Calculated properties

Within r²SCAN+U, LiYMo3O8 (space group P3m1) is found to have a quadrupole coupling of ⁷Li of 0.205 MHz. MgB2C2 (space group No. 60) was studied in r2SCAN, where its volume equals 9.5 Å³ per atom. Within a learned potential, quasi-harmonic to first order, on a structure that the potential relaxed and DFT didn't, Mg2Ir5SiB2 (space group No. 127) is found to have a mean linear thermal expansion at 300 K by a learned potential of 7.3 10⁻⁶/K, a mean linear thermal expansion from 300 to 1000 K by a learned potential of 8.1 10⁻⁶/K, a mean Grüneisen parameter at 300 K by a learned potential of 1.95, a thermal pressure coefficient at 300 K by a learned potential of 5.52 MPa/K, a thermal expansion along a at 300 K by a learned potential of 6.9 10⁻⁶/K and a thermal expansion along b at 300 K by a learned potential of 6.9 10⁻⁶/K. Within r2SCAN, magnesium difluoride (space group No. 60) is found to have a bulk modulus of 102 GPa. When it is measured, the bulk modulus is 69 GPa (α-PbO2 type). Na2PtSe2 (space group Cmc21) was studied in HSE06 with spin-orbit coupling, where its overall share of the valence edge's spins on one axis in HSE06 equals 60 % and its valley splitting of the valence edge in HSE06 equals 0.000 meV. Within r2SCAN, YbNi2Ge2 (space group No. 139) is found to have a density of 9.09 g/cm³, a cohesive energy of 4.45 eV/atom and a states at Fermi level of 0.87 per eV per atom. Within AMSET (r²SCAN's bands fitted to HSE06's, with spin-orbit coupling), ZnBe2S3 (space group No. 36) is found to have a mobility of holes at 300 K by AMSET of 36 cm²/(V s), a Seebeck coefficient with 10¹⁹ holes per cm³ at 300 K by AMSET of 313 μV/K, a conductivity with 10¹⁹ holes per cm³ at 300 K by AMSET of 42 S/cm, a mobility of holes at 300 K by AMSET along the second-best axis of 43 cm²/(V s), a mobility with 10¹⁹ holes per cm³ at 300 K by AMSET of 26 cm²/(V s) and a rate at which polar phonons scatter holes in the pure crystal at 300 K of 44.0 per ps. Within PBE, AlSF (space group No. 187) is found to have a net magnetic moment of 0.00 μB per atom. Within r2SCAN, indium trifluoride (space group No. 167) is found to have a net magnetic moment of 0.00 μB per atom. scheelite-type PbWO4 (space group I41/a) was studied in r2SCAN, where its volume equals 15.1 Å³ per atom. As measured, PbWO4 (I41/a) has a volume of 14.89 Å³/atom (diffraction). Within PBEsol, UScC2 (space group No. 166) is found to have a formation energy of -0.32 eV per atom. Within r2SCAN, GaSi2P (space group No. 160) is found to have a net magnetic moment of 0.00 μB per atom. Within r²SCAN+D4, SiHClF6 (space group No. 1) is found to have an energy above competing phases of 56 meV/atom. Within r²SCAN+rVV10, RaMo3Te3 (space group No. 176) is found to have a density of 7.92 g/cm³, an energy above competing phases of 48 meV/atom and a cohesive energy of 4.58 eV/atom. AuSiP (space group R3m) was studied in HSE06, where its calculated band gap equals 1.38 eV. Within r2SCAN, BaGaO(BO3) (space group P3) is found to have a volume of 14.2 Å³ per atom. Within PBEsol, LiRu2B2 (space group No. 127) is found to have a logarithmic mean energy of the phonons that couple of 20.6 meV, a London penetration depth without defects of 65 nm, a coherence length without defects of 236 nm, a spread of the superconducting gap over the Fermi surface of 111 % and a product of λ and the phonons' mean square energy of 395 meV². Within r2SCAN, lithium monouranate (space group No. 12) (temperature: 300) is found to have a lattice thermal conductivity in its best direction at 300 K by the Boltzmann equation in r2SCAN of 24.52 W/(m K), a lattice thermal conductivity in r2SCAN at 300 K in the worst direction of 6.04 W/(m K), a ratio of the lattice thermal conductivity in r2SCAN at 300 K in the best direction to that in the worst of 4.1, a mean lattice thermal conductivity with one isotope of each element at 300 K by the Boltzmann equation in r2SCAN of 13.11 W/(m K), a mean width of the phonons, as a share of their frequency, in r2SCAN at 300 K of 2.3 % and a share of the heat-carrying phonons' scattering that is by four-phonon collisions at 300 K by the Boltzmann equation in r2SCAN of 8 %. Within r²SCAN with independent particles and HSE06's gap, at 589 nm, TiNbSbO6 (space group No. 14) is found to have a birefringence at 589 nm, if that lies below the direct gap of 0.129 and a refractive index at 589 nm, if that lies below the direct gap of 2.46. Li2SrSiTe4 (space group I-42m) was studied in r²SCAN+rVV10, where its density equals 4.48 g/cm³, its energy above competing phases equals -3 meV/atom and its cohesive energy equals 3.50 eV/atom. Th2Pd2P (space group No. 139) was studied in r²SCAN+rVV10, where its spin polarisation of the current, negative for the minority spin equals 0.0 %, its root-mean-square Fermi velocity equals 4.91 10⁵ m/s, its lowest plasma frequency of any direction equals 1.30 eV, its resistivity times mean free path equals 21.4 10⁻¹⁶ Ω m², its resistivity times mean free path, along the best axis equals 15.2 10⁻¹⁶ Ω m² and its resistivity times mean free path, along the worst axis equals 124.8 10⁻¹⁶ Ω m². Bi2ScInO6 (space group No. 146) was studied in G0W0 with spin-orbit coupling, where its calculated band gap equals 4.03 eV. LaZn2Si2 (space group I4/mmm) was studied in PBEsol, where its net magnetic moment equals 0.00 μB per atom. Within r²SCAN+rVV10, Li2BaSn (space group No. 59) is found to have a formation energy of -0.57 eV per atom.